[DFT (PBE)] ordered Mg0.5Zn0.5O (R-3m, #166): calculated Eg = 2.66 eV [experiment: Mg0.5Zn0.5O (alloy): band gap 4.5 eV (film, metastable solid solution)]
[revPBE] HfZrMo4N6 (R3, #146): calculated Eg = 0.00 eV
[HSE03] quartz (SiO2) (P3121, #152), +2% equibiaxial strain in (11-20): calculated Eg = 7.10 eV [experiment: unstrained SiO2 (P3121): band gap 8.6 eV (XPS valence edge plus core-level electron energy loss onset)]
[HSE06@PBE] InGa2P3 (I-4m2, #119): calculated Eg = 1.95 eV
[GW (G0W0 from PBE)] ordered In0.5Al0.5P (P-4m2, #115), biaxially strained by +2% in the (001) plane, cell otherwise fixed: calculated Eg = 1.99 eV [experiment: In0.5Al0.5P (alloy, F-43m): smallest direct gap 2.69 eV (film, 5 K)]
[DFT (PBE)] In4GaPAs4 (I4mm), -4.5% uniaxial strain along [100]: calculated Eg = 0.00 eV
[PBEsol+D3(BJ)] ordered AlP0.25As0.75 (Pmm2, #25): calculated Eg = 1.14 eV
[hybrid DFT (HSE06)] In3PAs2 (Pmm2, #25), -2% equibiaxial strain in (001): calculated Eg = 0.69 eV [experiment: unstrained In3PAs2 (alloy, F-43m): band gap 0.7 eV (0 K, transmission edge and photoluminescence)]
[DFT (PBE)] ordered W0.5Mo0.5O3 (C2/m, #12): calculated Eg = 0.28 eV
[HSEsol] Sn3SiO8 (Pmmm), +1% biaxial strain in the (010) plane: calculated Eg = 2.27 eV
[DFT (PBEsol)] In2AlNP2 (P3m1, #156), P = 4.5 GPa: calculated Eg = 0.00 eV
[DFT (PBE)] ordered Al0.5In0.5N (P-4m2, #115): calculated Eg = 1.06 eV [experiment: Al0.5In0.5N (alloy, wurtzite, P63mc): optical gap 2.56 eV (film, sputtered on sapphire, degenerate n-type 10^20-10^21 cm-3, Burstein-Moss shifted)]